At the r2SCAN meta-GGA level, W10O29 [P2/m] (+1.2% shear strain between [001] and [010]) (remark: doubtful: the cells may differ in a second way, such as a distortion that only some of them made, so their differences needn't come from the stated change) shows a mean distance to the nearest neighbour of 1.821 Å.

At the SCAN level, AlBPSb [Pm] (-3% biaxial strain in the (001) plane) shows a density of states within about 0.2 eV of the Fermi level of 0.168 states/eV per atom, an energy relative to the unstrained cell of 16.29 meV/atom and a mean in-plane stress, positive in tension of -4.311 GPa.

According to mBEEF, Fe3Ni5 [#123] has a magnetic moment of 1.48 μB per atom.

At the r2SCAN meta-GGA level, B7AlAs2Sb6 [#6] shows a formation energy of 0.30 eV per atom.

At the HSE06 hybrid DFT level, Mo16AgAu [#12] (uniaxial strain ∥ [100]: +1.6%) shows a computed band gap of 0.00 eV.

At the HSE06 hybrid DFT level, Na2BaIrO4 [#119] shows a largest spin moment on one atom of 1.715 μB.

At the PET-OMat-S (machine-learned potential) level, Zn4SeSTe2 [Ama2] shows a shear modulus (Hill average) of 24.34 GPa, a Young's modulus (Hill average) of 62.99 GPa, a highest zone-centre vibration of the computed cell of 279.2 cm⁻¹, an energy relative to the I-4 order of 6.736 meV/atom, a Poisson's ratio (Hill average) of 0.294 and a longitudinal speed of sound in a polycrystal of 4.042 km/s.

At the GGA-PBEsol level, SrNa2S2 [#164] shows a shear modulus (Hill average) of 23.57 GPa, a Young's modulus (Hill average) of 58.93 GPa, an elastic constant C11 of 70.80 GPa, an elastic constant C12 of 25.26 GPa and an elastic constant C13 of 25.61 GPa.

According to rVV10, Fe7Pd [Pmmm] (remark: without LO-TO splitting) has a highest zone-center phonon of 295 cm⁻¹.

According to GGA-PBEsol, Ta4Mo [#166] has an elastic constant C33 of 333.6 GPa, an elastic constant C44 of 78.60 GPa, a Poisson's ratio (Hill average) of 0.352, a longitudinal speed of sound in a polycrystal of 4.467 km/s, a transverse speed of sound in a polycrystal of 2.135 km/s and an elastic Debye temperature of 277.5 K.

At the QSGW level, PF3 [#40] shows a computed smallest direct gap of 11.57 eV.

At the EAM (force field) level, MgNi2 [#62] (remark: without LO-TO splitting) shows a highest zone-center phonon of 377 cm⁻¹.

According to GGA-PBEsol, NbNi5Mo6 [#71] has a formation energy of 0.18 eV per atom.

At the DFT-LDA level, FeNi2Sb [#225] (remark: not the ground state) shows a magnetic moment of 0.78 μB per atom.

According to GGA-PBEsol, wurtzite GaP [P63mc] (+4.5% shear strain between [1-100] and [0001]) has a computed band gap of 1.18 eV. Experimentally, GaP (P63mc) has a band gap of 2.19 eV (nanostructure, film, 10 K, photoluminescence excitation).

At the DFT-LDA level, BaIr2Ga5 [Immm] (remark: doubtful: it includes the strain energy of another functional's geometry) shows a formation energy of -0.46 eV per atom.

At the r2SCAN meta-GGA level, Ti3Fe2Pd [P4/mmm] (+1% biaxial strain in the (001) plane) shows a computed band gap of 0.00 eV.

According to r2SCAN meta-GGA, Nb3W4Mo [#123] (uniaxial strain ∥ [110]: -1%) has a reflectance at 589 nm of 57.02 %, a refractive index at 589 nm of 3.294, an extinction coefficient at 589 nm of 3.495, a refractive index at 193 nm of 1.068 and an extinction coefficient at 193 nm of 3.362.

At the vdW-DF3-opt1 level, C27H20OS2 [#2] shows a hole mass (harmonic mean over directions) of 5.360 m_e.

According to M06-SX, Cd2Be4Se3S3 [P1] has a computed band gap of 3.69 eV.

According to r2SCAN meta-GGA, Yb2Eu2Bi2O [#139] (+4.5% equibiaxial strain in (001)) (remark: 4f moments left out) has a spin polarisation near the Fermi level of 98.84 % and a largest spin moment on one atom of 6.573 μB.

According to BEEF-vdW, Au [#63] has a density of states within about 0.2 eV of the Fermi level of 0.298 states/eV per atom, a mean Fermi velocity of 13.00 10⁵ m/s, a shear modulus (Hill average) of 20.93 GPa, a Young's modulus (Hill average) of 59.17 GPa, a Poisson's ratio (Hill average) of 0.413 and a longitudinal speed of sound in a polycrystal of 2.848 km/s. In the lab, Au (Fm-3m) shows a shear modulus of 29 GPa, a Young's modulus of 77 GPa (298 K, commercially pure) and a longitudinal speed of sound of 3.281 km/s (298 K). In the lab, Au (phase not stated) shows a Poisson's ratio of 0.42 (form not known).

According to r2SCAN meta-GGA, CdGa4Bi4Se [#160] has a density of 6.897 g/cm³, a mean distance to the nearest neighbour of 2.684 Å, a lattice constant a of 4.469 Å, a lattice constant c of 54.54 Å and a mean distance from the Bi site to its 4 nearest neighbours of 2.749 Å.

At the r2SCAN meta-GGA level, cubic KNbO3 (uniaxial strain ∥ [001]: +0.5%) (remark: doubtful: two programs disagree under PBEsol) shows an extinction coefficient at 193 nm of 0.323.

At the DFT-LDA level, Si3CGe2 [#115] shows a density of states within about 0.4 eV of the Fermi level of 0.094 states/eV per atom.

According to HSE06 hybrid DFT, CaN6 [#70] (-3.6% equibiaxial strain in (100)) has an electron effective mass of 0.77 electron masses.

At the GGA-PBEsol level, Mg2La2Sb2N [#139] shows a lowest optical phonon at the zone centre (negative if imaginary) of 71.05 cm⁻¹.

At the HSE06+D3(BJ) level, C8H18N4O6 [#14] (at 2 gigapascals) (remark: doubtful: the result may have an error that comes from the set-up or the analysis) shows an electron effective mass of 5.55 electron masses.

According to SCAN+rVV10, SnGe4SiN8 [#82] has an electron effective mass of 0.23 electron masses.

According to HSE06 hybrid DFT, Hf3TiRh4Ge4 [Pm] has a formation energy of -1.03 eV per atom.

At the r2SCAN meta-GGA level, CdGa4P4Se [#160] shows an electron effective mass of 0.15 electron masses.

According to r2SCAN+D3(BJ), SO2 [#41] (at 1 gigapascals) has a computed smallest direct gap of 3.529 eV.